DFT results

According to PBEsol, Li₂CaPbO₄ (space group I4̄2m) has a volume of 12.2 Å^3/atom.

According to LDA, rock-salt SrS (space group Fm-3m) (+1.2% uniaxial strain along [111]) has a volume of 25.9 Å^3/atom. In experiments on unstrained SrS (Fm-3m), the volume is 27.26 Å³/atom (diffraction).

According to PET-OMAD-S (machine-learned potential), nickel antimony sulfide (space group P2₁3) has a volume of 16.8 Å^3/atom. In the lab, it shows a volume of 16.95 Å³/atom (diffraction).

At the PBEsol level, B2 nickel monoaluminide (space group Pm3̄m) shows a volume of 11.7 Å^3/atom. In the lab, it shows a volume of 11.96 Å³/atom (diffraction).

At the vdW-DF-C09 level, CuScO2 (space group R-3m) shows a volume of 10.7 Å^3/atom. Experiment gives CuScO2 (P63/mmc) a volume of 12.79 Å³/atom (250 K, diffraction).

According to PET-OMat-S+D3(BJ) (machine-learned potential), brucite MgH₂O₂ (space group P3̄m1) (under biaxial strain of +2% in the (0001) plane) has a volume of 8.2 Å^3/atom. In experiments on unstrained MgH2O2 (P-3m1), the volume is 8.15 Å³/atom (diffraction).

At the rev-vdW-DF2 level, delta-Pd2Al3 (space group P-3m1) shows a volume of 16.2 Å^3/atom.

At the PET-OMat-S (machine-learned potential) level, PbZnS₂ (space group P4̄m2) shows a volume of 27.2 Å^3/atom.

According to MACE-MPA-0 (machine-learned potential), Ti₂Ga (space group P6₃/mmc) (under biaxial strain of -4.5% in the (0001) plane) has a volume of 15.2 Å^3/atom. As measured, unstrained Ti2Ga (P63/mmc) has a volume of 16.15 Å³/atom (diffraction).

At the r²SCAN level, ordered Ta₀.₅Nb₀.₅C (space group P6̄m2) shows a volume of 11.6 Å^3/atom.

At the WC level, Sc₂GaN₃ (space group Immm) shows a volume of 10.8 Å^3/atom.

According to PBEsol, SrGaSnH (space group P3m1) (-0.8% biaxial strain in the (0001) plane) has a volume of 21.0 Å^3/atom. Measurements on unstrained SrGaSnH (P3m1) find a volume of 22.59 Å³/atom (diffraction).

According to PBEsol, rock salt magnesium sulphide (space group Fm3̄m) (under biaxial strain of +1% in the (001) plane) has a volume of 17.6 Å^3/atom. As measured, unstrained MgS (Fm-3m) has a volume of 17.61 Å³/atom (diffraction).

According to r²SCAN, L12 MgAg3 (space group Pm-3m) (-2.4% biaxial strain in the (001) plane) has a volume of 17.3 Å^3/atom. Experimentally, unstrained MgAg3 (Pm-3m) has a volume of 17.34 Å³/atom (diffraction).

According to r²SCAN, Hf₂TiC₃ (space group P3̄m1) has a volume of 11.7 Å^3/atom.

At the PBEsol level, rock-salt ScP (space group Fm-3m) (at 8 GPa) shows a volume of 16.9 Å^3/atom. In the lab, ScP (Fm-3m) at ambient pressure shows a volume of 18.74 Å³/atom (diffraction).

According to MACE-MPA-0 (machine-learned potential), hexagonal titanium diboride has a volume of 8.5 Å^3/atom. In the lab, it shows a volume of 8.55 Å³/atom (diffraction).

According to PET-MAD-S 1.6 (machine-learned potential), PtCu2Al (space group P-3m1) has a volume of 13.5 Å^3/atom.

At the PW91 level, ScGaAl₂N₄ (space group P4̄2m) (under biaxial strain of +1.2% in the (001) plane) shows a volume of 12.0 Å^3/atom.

According to PBEsol, NbSiC₂ (space group P3m1) has a volume of 12.1 Å^3/atom.

According to PBEsol, magnesium silicide (space group Fm3̄m) (under biaxial strain of +1% in the (110) plane) has a volume of 21.4 Å^3/atom. Experiment gives unstrained Mg2Si (Fm-3m) a volume of 21.34 Å³/atom (diffraction).

According to r²SCAN, fluorite CdF2 (space group Fm-3m) (+0.8% biaxial strain in the (001) plane) has a volume of 13.3 Å^3/atom. Experimentally, unstrained CdF2 (Fm-3m) has a volume of 13.03 Å³/atom (diffraction).

At the r²SCAN level, Ag (space group Fm-3m) (at 10 GPa) shows a volume of 16.0 Å^3/atom. As measured, Ag (Fm-3m) at ambient pressure has a volume of 17.05 Å³/atom (293 K, diffraction).

According to PBE, B2 PdCu (space group Pm3̄m) (under biaxial strain of +1.5% in the (110) plane) has a volume of 13.9 Å^3/atom. When unstrained PdCu (Pm-3m) is measured, the volume is 13.34 Å³/atom (diffraction).

According to PBEsol, Ag₃Sn (space group Pm3̄m) has a volume of 18.2 Å^3/atom. In experiments on Ag3Sn (Pmmn), the volume is 18.49 Å³/atom (diffraction).

At the PBEsol level, Zr₂Ag (space group I4/mmm) (under biaxial strain of +0.75% in the (001) plane) shows a volume of 20.6 Å^3/atom. Measurements on unstrained Zr2Ag (I4/mmm) find a volume of 21.08 Å³/atom (diffraction).

According to PET-OMAD-S (machine-learned potential), SrAlGeH (space group P3m1) has a volume of 18.7 Å^3/atom.

At the r²SCAN level, B19 WIr shows a volume of 14.9 Å^3/atom. Measurements on it find a volume of 14.78 Å³/atom (diffraction).

At the LDA level, perovskite KZnF3 (space group Pm-3m) shows a volume of 12.6 Å^3/atom. In experiments on it, the volume is 13.29 Å³/atom (diffraction).

According to r²SCAN, B2 cobalt aluminide has a volume of 11.2 Å^3/atom.

According to PBE, ordered Hf₀.₅Ti₀.₅N (space group P4/nmm) (superlattice with a 2 + 2 repeat) has a volume of 10.8 Å^3/atom.

At the rSCAN level, NaCl-type barium telluride (-0.75% strain applied along the [110] axis) shows a volume of 44.1 Å^3/atom. In experiments on unstrained BaTe (Fm-3m), the volume is 42.62 Å³/atom (diffraction).